First-principles data

PBEsol run on GaAl3Sb2As2 (Amm2) finished: calculated E_g = 0.4 eV
WC run on Pb2SSe (P4/mmm), +3% uniaxial strain along [001], other dimensions held finished: calculated E_g = 0.3 eV; vs experiment: unstrained PbS0.5Se0.5 (alloy, Fm-3m): band gap 0.33 eV (300 K)
GW (G₀W₀@LDA) run on KCdCl3 (Pm-3m) finished: calculated E_g = 3.8 eV
PBEsol run on Na2TaNbO6 (R3) finished: calculated E_g = 2.6 eV
B3LYP run on Pb3HfZr2Se9 (P3m1) finished: calculated E_g = 1.2 eV
HSE06 run on FeAsS (P21/c), +4.5% shear strain between [100] and [010] (remark: doubtful: the step to a band edge, which was taken from another method's bands, may not hold here) finished: calculated E_g = 1.5 eV; vs experiment: unstrained FeAsS (P21/c): band gap 0.78 eV
LAK run on WCrO6 (Cmm2), on the lattice of WMoO6 (remark: doubtful) finished: calculated E_g = 1.1 eV
optB86b-vdW run on CoCuSn2 (P-3m1), -2.4% biaxial strain in the (11-20) plane finished: calculated E_g = 0.0 eV
PBE run on La2TiScO6 (R-3) finished: calculated E_g = 0.0 eV
PBEsol run on MnZn3 (P4/mmm), +2.25% biaxial strain in the (100) plane finished: calculated E_g = 0.0 eV
PBE run on YScGa2N4 (Cm) finished: calculated E_g = 1.3 eV
HSE06@PBE run on Li5NbO5 (C2/m) finished: calculated E_g = 5.0 eV